First-principles data

## RbBaSrO6Br [R3m], on the lattice of RbBaSrO6I
r²SCAN results
remark: without LO-TO splitting
highest Γ-point phonon frequency: 608 cm-1

## TaNb₃B₄ [Cm]
HSE06 results
remark: without LO-TO splitting
highest Γ-point phonon frequency: 646 cm-1

## ilmenite ZnSnO₃, [0001] axis strained uniaxially by +1.2%
HSE06 results
remark: without LO-TO splitting
highest Γ-point phonon frequency: 642 cm-1

## CsRbK₂I₄ [P2/m]
r²SCAN results
remark: without LO-TO splitting
highest Γ-point phonon frequency: 112 cm-1

## delta-AuSn [P63/mmc]
r²SCAN results
remark: without LO-TO splitting
highest Γ-point phonon frequency: 156 cm-1

## PdSe₂ [P2₁/c], under 2 GPa
PBEsol results
remark: without LO-TO splitting
highest Γ-point phonon frequency: 228 cm-1
experiment: PdSe2 (orthorhombic puckered pentagonal layered, Pbca) at ambient pressure: highest zone-centre phonon = 271.5 cm⁻¹ (300 K, Raman)

## Y2MgAl [P4/mmm]
PET-OMAD-S (machine-learned potential) results
remark: without LO-TO splitting
highest Γ-point phonon frequency: 236 cm-1

## Hg₄CdS₃Se₂ [I4mm]
r²SCAN results
remark: without LO-TO splitting
highest Γ-point phonon frequency: 244 cm-1

## IF [P2₁/c]
rVV10 results
remark: without LO-TO splitting
highest Γ-point phonon frequency: 434 cm-1

## YInSc₂Te₂ [P4mm], (001) in-plane biaxial strain of +1.6%, no out-of-plane cell relaxation
PBEsol results
remark: without LO-TO splitting
highest Γ-point phonon frequency: 253 cm-1

## Na3BrF2 [P-3m1]
PBEsol results
remark: without LO-TO splitting
highest Γ-point phonon frequency: 303 cm-1

## Mg2SrBr6 [P-62m]
PBEsol results
remark: without LO-TO splitting
highest Γ-point phonon frequency: 229 cm-1

## Sr₄Pt [P2/m]
PET-OMat-S (machine-learned potential) results
remark: without LO-TO splitting
highest Γ-point phonon frequency: 128 cm-1

## orthorhombic SrCuO₂, +2.4% [010]/[001] shear strain
r²SCAN results
remark: without LO-TO splitting
highest Γ-point phonon frequency: 578 cm-1
experiment: unstrained SrCuO2 (Cmcm): highest zone-centre phonon = 580 cm⁻¹ (single crystal, polarized far-infrared reflectivity fit)

## InN [F-43m], +0.8% biaxial strain in the (001) plane
GFN1-xTB (tight binding) results
remark: without LO-TO splitting
highest Γ-point phonon frequency: 421 cm-1
experiment: InN (F-43m): highest zone-centre phonon = 457 cm⁻¹ (film, Raman scattering)

## Ba2BiSbO6 [R-3]
PBEsol+U+D3(BJ) results
remark: without LO-TO splitting
highest Γ-point phonon frequency: 676 cm-1

## SrV₂O₆ [C2/m], (010) plane strained biaxially by +1.6%
r²SCAN+D3(BJ) results
remark: without LO-TO splitting
highest Γ-point phonon frequency: 933 cm-1

## AgInGeSe4 [I-4], +0.5% uniaxial strain along [001]
r²SCAN results
remark: without LO-TO splitting
highest Γ-point phonon frequency: 273 cm-1

## Cu2ZnIn2Se5 [Cm], on the lattice of Cu2CdIn2Se5
MACE-MPA-0+D3(BJ) (machine-learned potential) results
remark: without LO-TO splitting
highest Γ-point phonon frequency: 216 cm-1

## Y₂ZnNi₃ [R3̄m]
HISS results
remark: without LO-TO splitting
highest Γ-point phonon frequency: 260 cm-1

## Fe₂CoPt₂Ni [P4mm]
PBEsol results
remark: without LO-TO splitting
highest Γ-point phonon frequency: 272 cm-1

## W₂IrCo [P4/mmm]
BEEF-vdW results
remark: without LO-TO splitting
highest Γ-point phonon frequency: 253 cm-1

## HfFeIrIn [F4̄3m], (110) plane strained biaxially by -2.4%
PBEsol results
remark: without LO-TO splitting
highest Γ-point phonon frequency: 241 cm-1

## Ca₂BiBr [R3̄m]
HSE06 results
remark: without LO-TO splitting
highest Γ-point phonon frequency: 199 cm-1

## NiZrO3 [R-3], +1% biaxial strain in the (10-10) plane
MACE-MPA-0 (machine-learned potential) results
remark: without LO-TO splitting
highest Γ-point phonon frequency: 614 cm-1

## Zr₂SiN [R3̄m]
PET-OMAD-S (machine-learned potential) results
remark: without LO-TO splitting
highest Γ-point phonon frequency: 524 cm-1

## Rh₃Ag₂Sb [P3̄m1], (0001) in-plane biaxial strain of +2.4%, no out-of-plane cell relaxation
PBEsol results
remark: without LO-TO splitting
highest Γ-point phonon frequency: 208 cm-1

## Ti₂CuPdGa₂ [P6̄m2]
PET-OMAD-S (machine-learned potential) results
remark: without LO-TO splitting
highest Γ-point phonon frequency: 272 cm-1

## Cu₂In [Cmcm], under 8 GPa
HISS results
remark: without LO-TO splitting
highest Γ-point phonon frequency: 226 cm-1

## NiAs-type AlAs, (0001) in-plane biaxial strain of +2.4%, no out-of-plane cell relaxation
PET-MAD-S 1.6 (machine-learned potential) results
remark: without LO-TO splitting
highest Γ-point phonon frequency: 376 cm-1
experiment: unstrained AlAs (zinc blende, F-43m): highest zone-centre phonon = 363 cm⁻¹ (Raman)

## thoreaulite (SnTa₂O₆)
PBEsol results
remark: without LO-TO splitting
highest Γ-point phonon frequency: 903 cm-1

## Co₃N [P6₃22], [0001] axis strained uniaxially by +0.75%
MACE-MPA-0 (machine-learned potential) results
remark: without LO-TO splitting
highest Γ-point phonon frequency: 432 cm-1